Simulation summary

yttrium indium nitride YIn₄N₅ in I4/m, +0.75% (001) biaxial strain | DFT (r2SCAN) | mean atomic volume 13.2 Å³ per atom
Ga5As4Sb in R3m, +1.2% uniaxial strain along [0001] | DFT-PBEsol | mean atomic volume 24.0 Å³ per atom
Ge3Si5 in Amm2 | DFT (r2SCAN) | mean atomic volume 21.1 Å³ per atom
Mn-Pt-Ni compound Mn₂PtNi₅ in P4/mmm, -2% uniaxial deformation along [100] | PET-OMat-S (machine-learned potential) | mean atomic volume 11.9 Å³ per atom
ZrNbCN in P4mm, -1.5% uniaxial strain along [001] | DFT-PBE | mean atomic volume 11.7 Å³ per atom
gallium aluminum antimonide GaAlSb₂ in P3m1, -1% (112̄0) biaxial strain | MACE-MPA-0 (machine-learned potential) | mean atomic volume 29.5 Å³ per atom
zinc-blende indium arsenide in F4̄3m | DFT-PBEsol | mean atomic volume 28.8 Å³ per atom [observed: volume = 27.79 Å³/atom (diffraction)]
Fe₂O₃ (ferric oxide) in R3̄c, -3% (0001) biaxial strain | DFT-PBEsol | mean atomic volume 8.4 Å³ per atom [observed: unstrained Fe2O3 (R-3c): volume = 10.06 Å³/atom (diffraction)]
SnSi₅C₆ in P3m1, P = 6 GPa | DFT-PBE | mean atomic volume 11.2 Å³ per atom
scandium gallium nitride ScGaN₂ in P4/mmm | SevenNet-0 (machine-learned potential) | mean atomic volume 10.8 Å³ per atom
Na₄SiCS₆ in C2 | DFT-PBEsol | mean atomic volume 21.5 Å³ per atom
Nb₂CN in R3̄m | PET-OMAD-S (machine-learned potential) | mean atomic volume 10.8 Å³ per atom
Fe6CoPt in P4/mmm, -1% uniaxial strain along [110] | DFT-PBE | mean atomic volume 12.3 Å³ per atom
beta-quartz silica, -1.2% (101̄0) biaxial strain | rigid-ion Morse (force field) | mean atomic volume 13.7 Å³ per atom [observed: unstrained SiO2 (P6222): volume = 13.23 Å³/atom (diffraction)]
Fe-Pt-Pd-Ni compound FePtPd₂Ni₄ in Pmm2 | EAM (force field) | mean atomic volume 12.4 Å³ per atom
SnSi₃C₂Ge₂ in P3m1 | rev-vdW-DF2 | mean atomic volume 16.0 Å³ per atom
HfSn2SiO8 in Cmmm, -1.5% biaxial strain in the (001) plane | DFT-PBE | mean atomic volume 11.3 Å³ per atom
calcium tin sulfide Ca₂SnS₄ in Ama2 | PET-MAD-S 1.6 (machine-learned potential) | mean atomic volume 24.6 Å³ per atom
PHF₂ in P2₁2₁2₁, P = 3 GPa | PET-OMat-S+D3(BJ) (machine-learned potential) | mean atomic volume 10.9 Å³ per atom
potassium yttrium manganese oxide KYMnO₄ in Pbcm | PBE+U | mean atomic volume 13.3 Å³ per atom
strontium zirconium tin oxide Sr₂ZrSnO₆ in I4/m, -0.75% (001) biaxial strain | DFT (r2SCAN) | mean atomic volume 13.5 Å³ per atom
hexagonal close-packed tungsten | EAM (force field) (remark: doubtful: it relaxed to a cell whose proportions differ from the given one's by over 8%) | mean atomic volume 17.5 Å³ per atom [observed: W (Im-3m): volume = 15.85 Å³/atom (diffraction)]
WTeMoO₉ in P3̄m1, ordered P3̄m1 structure with 100% unlike-atom pairs | PET-OMat-S (machine-learned potential) | mean atomic volume 14.0 Å³ per atom
Ag-Pd-Au-Sn compound AgPd₆AuSn₄ in C2/m | DFT-PBEsol | mean atomic volume 16.9 Å³ per atom
rock-salt CaSe in Fm-3m, +1.5% uniaxial strain along [110] | DFT-PBEsol | mean atomic volume 25.4 Å³ per atom
BaSrTi₂O₆ (BST50) in I4mm, +1% (100) biaxial strain | rigid-ion Morse (force field) | mean atomic volume 12.6 Å³ per atom
RuO₂ (ruthenium dioxide) in P4₂/mnm, +2.4% (001) biaxial strain | GFN1-xTB (tight binding) | mean atomic volume 10.9 Å³ per atom [observed: unstrained RuO2 (P42/mnm): volume = 10.45 Å³/atom (diffraction)]
GeSi₂O₆ in C222, +1.6% uniaxial deformation along [001] | PET-OMat-S (machine-learned potential) | mean atomic volume 14.9 Å³ per atom
zirconium tin selenide ZrSnSe₄ in Cmmm, P = 6 GPa | DFT-PBEsol | mean atomic volume 24.5 Å³ per atom
ScN in Fm-3m | DFT-PBE | mean atomic volume 11.5 Å³ per atom [observed: volume = 10.94 Å³/atom (diffraction)]
Fe₂Ta₄S₅Se₅ in Cm, ferromagnetically ordered | PBE+D3(BJ) | mean atomic volume 19.9 Å³ per atom
LiTaO3 in C2/c, -3% biaxial strain in the (100) plane | MACE-MPA-0 (machine-learned potential) | mean atomic volume 12.0 Å³ per atom [observed: unstrained LiTaO3 (R3c): volume = 10.56 Å³/atom (diffraction)]